[optB88-vdW] CdHg3Te4 in P-43m: volume = 37 Å³ per atom
[SevenNet-0 (machine-learned potential)] orthorhombic LiH₂OCl in #63: volume = 11 Å³ per atom; vs measured: volume 11.10 Å³/atom (diffraction)
[r²SCAN] Sc3In2Ga3BAl3N12 in P3: volume = 12 Å³ per atom
[rigid-ion Morse (force field)] monoclinic magnesium metasilicate in #12: volume = 10 Å³ per atom; vs measured: MgSiO3 (Pbca): volume 10.41 Å³/atom (diffraction)
[PET-OMAD-S (machine-learned potential)] tetragonal HfVSi in #129: volume = 16 Å³ per atom
[PET-MAD-S 1.6+D3(BJ) (machine-learned potential)] hexagonal WAsBr in #186: volume = 21 Å³ per atom
[PET-OMat-S (machine-learned potential)] FeCoB in Fmmm: volume = 9 Å³ per atom
[PBE+D3(BJ)] GeSSe in P21/m: volume = 21 Å³ per atom
[PBEsol] tetragonal ordered Hf₀.₅Zr₀.₅O₂ in #88: volume = 11 Å³ per atom
[PBEsol] monoclinic In₂Al₂Ga₄As₅N₃ in #6: volume = 19 Å³ per atom
[r²SCAN] cubic platinum disulfide in #205: volume = 17 Å³ per atom; vs measured: PtS2 (P-3m1): volume 18.26 Å³/atom (diffraction)
[PBEsol] Sc3In5BAl3N12 in P31m: volume = 13 Å³ per atom
[PBEsol+D3(BJ)] Cs3RbBr2I2 in R-3m: volume = 46 Å³ per atom
[PET-OMat-S (machine-learned potential)] hexagonal K₆ZnSe₄ in #186: volume = 33 Å³ per atom
[PBEsol] orthorhombic ordered Hg₀.₇₅Zn₀.₂₅S in #38: volume = 24 Å³ per atom
[PBE] rutile MoO2 in P42/mnm: volume = 12 Å³ per atom; vs measured: volume 11.02 Å³/atom (diffraction)
[PBE] NbAs in I41md: volume = 18 Å³ per atom; vs measured: volume 17.39 Å³/atom (diffraction)
[Stillinger-Weber (force field)] tetragonal ordered ZnSe₀.₈Te₀.₂ in #119: volume = 24 Å³ per atom
[r²SCAN] orthorhombic tantalum phosphide in #43: volume = 16 Å³ per atom
[r²SCAN] tetragonal ordered Si₀.₂₅Ge₀.₇₅ in #115: volume = 22 Å³ per atom
[MACE-MPA-0 (machine-learned potential)] BaSrHgBi2 in Ima2: volume = 39 Å³ per atom
[rigid-ion Morse (force field)] cubic ordered Sc₂Mg₀.₅Zn₀.₅O₄ in #216: volume = 12 Å³ per atom
[PBEsol] B2 CoFe in Pm-3m: volume = 11 Å³ per atom; vs measured: volume 11.66 Å³/atom (diffraction)
[vdW-DF-cx] monoclinic ordered Hf₀.₅Ti₀.₅H in #6: volume = 11 Å³ per atom